Simulation summary

Fe₆BSi₂ [P6̄2m, #189], +3% biaxial strain in the (0001) plane, other dimensions held by DFT-PBEsol -> net magnetic moment μ 1.37 Bohr magnetons per atom
Ba₃Fe₂PbO₉ [P3̄m1, #164] by DFT-HSE06 -> net magnetic moment μ 0.53 Bohr magnetons per atom
FeCo₅Ga₂ [I4/mmm, #139], +1% uniaxial strain along [100] by DFT-PBEsol -> net magnetic moment μ 1.14 Bohr magnetons per atom
Heusler NbCo₂Al [Fm3̄m, #225] by DFT-HSE06 -> net magnetic moment μ 0.50 Bohr magnetons per atom; vs measured: saturation moment per atom = 0.3375 μB
Co₂AgCu [Cm, #8] by DFT-HSE06 (remark: doubtful: the cells may be in different spin or electronic states, so their differences needn't come from the stated change) -> net magnetic moment μ 0.98 Bohr magnetons per atom
Ni₄Cu₃ [I4/mmm, #139], +0.75% biaxial strain in the (001) plane by DFT-HSE06 -> net magnetic moment μ 0.44 Bohr magnetons per atom
TaCoAg₂Al₄ [P4/mmm, #123] by DFT (LDA) -> net magnetic moment μ 0.14 Bohr magnetons per atom
GdAgOSe [P4/nmm] by DFT-HSE06 -> net magnetic moment μ 1.75 Bohr magnetons per atom